{"compound": "h-yttrium indium oxide", "system": "La incorporated on the Y sublattice (site 2 of 2), 1 in 6", "expt.": "undoped YInO3 (P63cm): band gap = 3.8 eV (powder, diffuse reflectance edge)", "method": "r2SCAN+D3(BJ)", "calculated largest gap near E_F [eV]": 2.682, "calculated occupied-unoccupied gap [eV]": 2.682}
{"compound": "HfZrCTe", "space_group": "P-3m1, No. 164", "system": "neutral missing C atom (next to 6 Zr), 32-atom cell", "method": "optB88-vdW", "average DOS within approximately ±0.4 eV of the Fermi level [states/eV per atom]": 0.377}
{"compound": "CsYbI3 (001)", "space_group": "Pnma, No. 62", "system": "8.3 Å film", "method": "r2SCAN+rVV10", "remark": "doubtful: it includes the strain energy of another functional's geometry", "specific surface energy [J m⁻²]": 0.3}
{"compound": "CuIrGeS4", "space_group": "Imma, No. 74", "system": "neutral missing Cu atom, 28-atom cell", "method": "mBEEF", "calculated largest gap near E_F [eV]": 1.020, "calculated occupied-unoccupied gap [eV]": 0.000}
{"compound": "Sc2HfRh9", "space_group": "P4/mmm, No. 123", "system": "Lu incorporated on the Sc sublattice, 1 in 8", "method": "DFT-r2SCAN", "energy of substitution [eV]": 0.3}
{"compound": "AuSn", "space_group": "Pnma", "system": "(100) surface, 8.7 Å film", "method": "DFT (LDA)", "E_vac − E_F [eV]": 4.6}
{"compound": "TlCrVI6 (11-20)", "space_group": "P312, No. 149", "system": "3.5 Å film", "method": "DFT-PBEsol", "remark": "doubtful: a label or description may not fit the structure that was computed", "specific surface energy [J m⁻²]": 0.2}
{"compound": "La2BiO5", "space_group": "C2", "system": "neutral La vacancy (site 3 of 4), 32-atom cell, from the pure elements", "method": "DFT (LDA)", "remark": "doubtful: it includes the strain energy of another functional's geometry", "formation energy E_f [eV]": 12.2}